Computed values

When B1 CHf ([001] axis strained uniaxially by +0.5%) is calculated with AM05, the volume is 12.3 Å^3/atom.
When high-pressure δ-O5V2 is calculated with DFT (r2SCAN), the ⟨dNN⟩ (V site, 6-fold coordination) is 1.907 Å.
When monoclinic Al4N3Sb (space group #8) is calculated with WC, the calculated band gap is 0.00 eV.
We ran DFT (r2SCAN) on K2CuCl4 (space group P4/mmm) (on the lattice of K2PdCl4) (remark: doubtful) and found that its hole effective mass mh* harmonically averaged over directions is 1.905 m₀.
We ran DFT-PBE on TiNbO4 (space group I-4m2) (+1.6% biaxial strain in the (001) plane) and found that its out-of-plane strain normal to (001) is -2.445 %.
When K3TeF (space group Pm-3m) (-2.4% biaxial strain in the (001) plane) is calculated with PET-OMat-S (machine-learned potential), the E_strained − E_unstrained is 5.354 meV atom⁻¹ and the avg. in-plane stress (+ = tension) is -1.243 GPa.
We ran rVV10 on rhombohedral GeIn2S2Te2 (space group #160) (external pressure of 1.5 GPa) and found that its electronic DOS in a window of about ±0.2 eV centered on the Fermi energy is 0.569 states/eV per atom.
We ran DFT (r2SCAN) on orthorhombic Ca3PbSe4 (space group #47) and found that its volume is 27.1 Å^3/atom.
When YAl4N5 (space group C2/m) is calculated with MACE-MPA-0 (machine-learned potential), the E_f is -1.19 eV atom⁻¹.
We ran DFT-PBEsol on trigonal C4Hf3Mo3Si2 (space group #164) (using the Ti3Mo3C4Si2 cell parameters) and found that its electronic DOS in a window of about ±0.4 eV centered on the Fermi energy is 0.418 states/eV per atom.
We ran DFT (LDA) on monoclinic Al2GaInN4 (space group #8) and found that its volume is 11.7 Å^3/atom.
We ran DFT-PBEsol on orthorhombic AgAlCu2 (space group #44) (-2.4% uniaxial deformation along [001], cell otherwise fixed) and found that its calculated band gap is 0.00 eV.
We ran PET-OMAD-S+D3(BJ) (machine-learned potential) on HfSSe (space group C2/m) (+1.5% shear strain between [010] and [001]) and found that its frequency of the lowest Γ-point optical mode (negative values denote imaginary frequencies) is 61.10 cm⁻¹.
We ran DFT-PBE on tetragonal BiO4Ta (space group #88) and found that its E_f is -2.20 eV atom⁻¹.
Experimentally, CuGaO2 (R-3m) has a volume of 11.32 Å³/atom (diffraction). We ran DFT-PBE on tetragonal CuGaO2 (space group #123) and found that its volume is 10.4 Å^3/atom.
We ran MACE-MPA-0 (machine-learned potential) on monoclinic Al2Ga2NSb3 (space group #6) and found that its frequency of the lowest Γ-point optical mode (negative values denote imaginary frequencies) is -85.27 cm⁻¹.
When rhombohedral AgAu3O2 (space group #166) is calculated with r2SCAN+rVV10, the hole effective mass mh* harmonically averaged over directions is 0.355 m₀, the Hill shear modulus is 6.57 GPa, the E_Hill is 19.23 GPa, the elastic stiffness coefficient c11 is 99.12 GPa and the elastic stiffness coefficient c12 is 73.06 GPa.
When NiAg (space group P-6m2) is calculated with DFT-PBE, the volume is 14.4 Å^3/atom.
We ran PBE0 on BaCaHf2O6 (space group Pmm2) (at 2 GPa) and found that its calculated lowest direct band-gap energy E_dir is 6.129 eV.
We ran HSEsol on trigonal AlN2Y (space group #156) (using the InAlN2 cell parameters) and found that its calculated band gap is 2.96 eV.
We ran MACE-MPA-0 (machine-learned potential) on hexagonal BrNRe (space group #187) (remark: doubtful: it includes the strain energy of another functional's geometry) and found that its E_f is 0.76 eV atom⁻¹.
In experiments on O3SrTi (Pm-3m), the electronic permittivity is 6.1 (refractive index squared). In experiments on O3SrTi (cubic perovskite, Pm-3m), the refractive index is 2.38 (single crystal, n0). We ran DFT-PBE on orthorhombic O3SrTi (space group #74) and found that its frequency of the lowest Γ-point optical mode (negative values denote imaginary frequencies) is -132.6 cm⁻¹, its average high-frequency dielectric constant is 6.349 and its direction-averaged n(0) is 2.520.
We ran DFT-PBEsol on rhombohedral BiFe2O6Ti (space group #146) (under biaxial strain of +4.5% in the (0001) plane) (remark: doubtful) and found that its E_strained − E_unstrained is 33.19 meV atom⁻¹.
When tetragonal AgBr2Cu (space group #115) is calculated with vdW-DF-cx, the calculated band gap is 0.95 eV.